{"formula": "Ta", "sg": "Im-3m", "xc": "r²SCAN+rVV10", "elastic constant C44 [GPa]": 79.43, "Poisson's ratio (Hill average)": 0.349, "longitudinal speed of sound in a polycrystal [km/s]": 4.224, "transverse speed of sound in a polycrystal [km/s]": 2.036, "elastic Debye temperature [K]": 259.9, "measured": "C44 = 81.82 GPa (single crystal, 300 K), Poisson's ratio = 0.35 (bcc, soft annealed), longitudinal speed of sound = 4.158 km/s (cubic, 0 K), transverse speed of sound = 2036 m/s (293 K), Debye temperature = 230 K (approximate value)"}
{"formula": "lautite (CuAsS)", "sg": "Pnma", "xc": "GGA-PBE", "volume [Å³ per atom]": 20.0, "measured": "volume = 19.35 Å³/atom (298 K, diffraction)"}
{"formula": "AuLiSb", "sg": "F-43m, no. 216", "case": "+1.5% uniaxial strain along [110]", "xc": "r²SCAN", "volume [Å³ per atom]": 21.6}
{"formula": "CuLi₂N", "sg": "P3m1, no. 156", "case": "+3% uniaxial strain along [11-20]", "xc": "GGA-PBEsol", "density of states within about 0.2 eV of the Fermi level [states/eV per atom]": 0.098, "energy relative to the unstrained cell [meV/atom]": 2.389, "uniaxial stress, positive in tension [GPa]": 2.703}
{"formula": "Mn₂BaSrO₅", "sg": "Pmmm, no. 47", "xc": "GGA-PBEsol", "net magnetic moment [μB per atom]": 0.78}
{"formula": "Mo2S3Se", "case": "sheet, +1% biaxial strain in its plane", "xc": "HSE", "remark": "doubtful", "electron affinity [eV]": 4.42}
{"formula": "Tl₃AsO₃", "sg": "R3m, no. 160", "xc": "GGA-PBE", "theoretical smallest direct gap [eV]": 1.949}
{"formula": "BiAlPd₄Y₄", "sg": "P4/m, no. 83", "case": "+3% uniaxial strain along [100]", "xc": "GGA-PBE", "volume [Å³ per atom]": 22.6}